Task: estimate the LDA result for the (1 1 0) cubic NiCu$_{2}$ surface [Fm$\bar{3}$m] (11.3-Å-thick slab).
Answer: WF 5.16 eV

Task: estimate the MACE-MPA-0 (machine-learned potential) result for the point defect V$_{\mathrm{Al}}$ (q = 0) (site 1 of 8) in monoclinic Al$_{8}$P$_{3}$As$_{5}$ [Cm] (32-atom supercell, referenced to the pure elements).
Answer: defect formation energy 3.72 eV

Q: What does PBEsol give for BeZn2SSe2 [P3m1]?
A: The formation energy is -0.71 eV/atom.

Q: What does PBEsol give for the point defect Ga$_{\mathrm{As}}$ in tetragonal Na$_{2}$MnCoAs$_{2}$ [P$\bar{4}$m2] (1/8 substitution) (remark: doubtful)?
A: The total spin magnetic moment of the cell is 5.847 μ_B and the largest atomic spin magnetic moment is 2.321 μ_B.

Task: estimate the PBE result for the (11$\bar{2}$0) rhombohedral Sc$_{2}$OSeTe surface [R3m] (5.5-Å-thick slab).
Answer: valence band maximum below the vacuum level 5.04 eV

Q: What does PBE0 give for hexagonal aluminium monoxycarbide [P$\bar{6}$m2]?
A: The calculated maximum gap around the Fermi energy is 3.776 eV and the calculated occupied-unoccupied gap is 3.776 eV.

Task: estimate the LDA result for the point defect V$_{\mathrm{Te}}$ (q = 0) in rock-salt stannous telluride [Fm$\bar{3}$m] (32-atom supercell).
Answer: mean outward relaxation of the nearest neighbours around the defect -0.160 Å and displacement d$_{max}$ of the most displaced host atom 0.554 Å

Task: estimate the LDA result for the point defect C$_{\mathrm{i}}$ (q = 0) in rhombohedral Zr$_{2}$W$_{2}$C$_{3}$ [R3m] (28-atom supercell).
Answer: density of states N(E) averaged over approximately E$_{F}$ ± 0.4 eV 0.358 states/eV per atom

Q: What does revPBE give for the (0 1 0) orthorhombic RhPbBi surface [Ima2] (6.7-Å-thick slab)?
A: The WF is 3.50 eV.

Task: estimate the PBEsol result for the (1 1 1) vacancy-ordered double perovskite caesium hafnium chloride surface (17.9-Å-thick slab).
Answer: valence band maximum below the vacuum level 6.81 eV

Q: What does PET-OMat-S (machine-learned potential) give for the (010) surface of Ti2SiGe [P-6m2] (5.2 Å film)?
A: The surface energy σ is 1.47 J/m^2.

Q: What does r²SCAN+D3(BJ) give for the point defect V$_{\mathrm{Nb}}$ (q = 0) in hexagonal NbWS$_{4}$ [P$\bar{6}$m2] (24-atom supercell, referenced to the pure elements) (remark: doubtful: it includes the strain energy of another functional's geometry)?
A: The defect formation energy is 5.92 eV.

Q: What does HSE06@PBE give for tetragonal magnesium difluoride (-1.6% biaxial strain in the (001) plane)?
A: The calculated maximum gap around the Fermi energy is 9.213 eV and the calculated occupied-unoccupied gap is 9.213 eV.
Experimentally, unstrained MgF2 (P42/mnm) has a band gap of 12.4 eV (reflectance).

Task: estimate the HSE06@PBE result for a two-dimensional crystal of 10H-plumbous iodide [P3m1] (3-layer-thick film).
Answer: calculated min. direct gap 3.011 eV
As measured, PbI2 (R-3m) has a band gap of 2.8 eV (film, 2 layers, scanning tunnelling spectroscopy).

Q: What does PET-MAD-S 1.6+D3(BJ) (machine-learned potential) give for the point defect Zn$_{\mathrm{Sb}}$ in cubic CsRbAgSbCl$_{6}$ [F$\bar{4}$3m] (1/4 substitution)?
A: The energy of substitution is -1.13 eV.

Task: estimate the EAM (force field) result for the (10$\bar{1}$0) hexagonal ZrTi$_{2}$ surface [P6/mmm] (12.1-Å-thick slab).
Answer: surface energy σ 1.42 J/m^2